Simulation summary

At the r2SCAN level, Hf2V3Mn (R-3m, No. 166) (remark: without LO-TO splitting) shows a top zone-centre optical mode of 318 cm-1.
According to EAM (force field), Ta4Mo (R-3m, No. 166) has an elastic stiffness coefficient c44 of 69.88 GPa, a Poisson's ratio (Voigt–Reuss–Hill average) of 0.330, a longitudinal wave speed c_L in a polycrystal of 4.436 km/s, a transverse elastic wave velocity in the polycrystal of 2.232 km/s and an elastic-constant Debye temperature T_D of 287.2 K.
At the PBEsol level, Hf2CN (Pnnm, No. 58) shows a mean density of states in a window of roughly ±0.2 eV centred on E_F of 0.325 states/eV per atom.
According to r2SCAN+SOC, Hf2VPt (P4/mmm, No. 123) has a mean density of states in a window of roughly ±0.2 eV centred on E_F of 1.002 states/eV per atom and a mean Fermi velocity ⟨v_F⟩ of 3.567 10⁵ m/s.
According to r2SCAN, FeB4 (Pnnm) has a formation energy of -0.09 eV atom⁻¹.
According to r2SCAN, Cu2ScAlSe4 (I-42m, No. 121) (+0.5% biaxial strain in the (001) plane) has an E(ε) − E(0) of 0.257 meV per atom and an average in-plane normal stress (+ tensile, − compressive) of 0.360 GPa.
At the r2SCAN level, CuGa2PSe2 (I-4m2, No. 119) shows a formation energy of -0.55 eV atom⁻¹.
At the DD-r2SCANH level, LaZrSbO6 (P312) shows a calculated lowest direct band-gap energy E_dir of 6.224 eV.
At the HSE06 level, Zr6PtSb2 (P-62m, No. 189) shows a formation energy of -0.87 eV atom⁻¹.
At the DD-r2SCANH level, AsOF (R-3m, No. 166) shows a calculated lowest direct band-gap energy E_dir of 5.466 eV.
At the HSE06 level, Pb2Sn2SeSTe2 (Pm, No. 6) (remark: doubtful: the cells may differ in a second way, such as a distortion that only some of them made, so their differences needn't come from the stated change) shows a highest Γ-point phonon frequency of the simulation cell of 178.2 cm-1.
According to WC, Ga4CO4 (I-4, No. 82) has a calculated lowest direct band-gap energy E_dir of 2.098 eV.
According to MACE-MPA-0 (machine-learned potential), LaSc3S4 (Pm-3m, No. 221) (+1.5% biaxial strain in the (001) plane, other dimensions held) (remark: without LO-TO splitting) has a top zone-centre optical mode of 341 cm-1.
According to r2SCAN, Mg6NiPtPd4 (I4/mmm, No. 139) (+1.6% uniaxial strain along [001]) (remark: without LO-TO splitting) has a top zone-centre optical mode of 329 cm-1.
At the PET-MAD-S 1.6 (machine-learned potential) level, PdSn (P6_3/mmc, No. 194) (on the lattice of AuSn) shows a lowest optical phonon frequency at Γ (imaginary shown as negative) of 68.05 cm-1.
At the PBEsol level, CaCdF4 (Pmmn, No. 59) (2 + 2 superlattice) shows a bulk modulus B_0 of 97 GPa.
Experimentally, HO (P41212) at ambient pressure has a volume of 8.24 Å³/atom (diffraction). At the rVV10 level, solid hydrogen peroxide (HO) (at 6 GPa) shows a V/N of 6.6 Å³ per atom.
According to HSE06, SnPbGe2Si8 (P1, No. 1) has a V/N of 22.9 Å³ per atom.
At the PBEsol level, Zr2TiAu (P4/mmm, No. 123) shows a mean density of states in a window of roughly ±0.2 eV centred on E_F of 0.872 states/eV per atom, a mean Fermi velocity ⟨v_F⟩ of 2.575 10⁵ m/s, a G_H of 41.44 GPa, a VRH Young's modulus of 112.0 GPa, an elastic stiffness coefficient c11 of 182.0 GPa and an elastic stiffness coefficient c12 of 69.01 GPa.
According to r2SCAN, RbK2NaBr4 (P2/m, No. 10) (+3% biaxial strain in the (001) plane, other dimensions held) (remark: without LO-TO splitting) has a top zone-centre optical mode of 136 cm-1.
According to PET-OMat-S (machine-learned potential), Ta3NbN2 (P3m1, No. 156) (remark: without LO-TO splitting) has a top zone-centre optical mode of 559 cm-1.
According to HSE06+D3(BJ), HfZrSnS6 (Cm, No. 8) (-1% biaxial strain in the (001) plane) has a calculated energy band gap of 1.34 eV.
According to r2SCAN+SOC, YFe2GeSi (I4mm, No. 107) (+1.5% biaxial strain in the (001) plane) (remark: doubtful: the cells may be in different spin or electronic states, so their differences needn't come from the stated change) has a highest spin moment of any atom of 1.807 μB and a highest atom-resolved orbital moment m_L in absolute value of 0.039 μB.
According to PBEsol, TaMoNb4W6 (I4/mmm) has a bulk modulus B_0 of 261 GPa.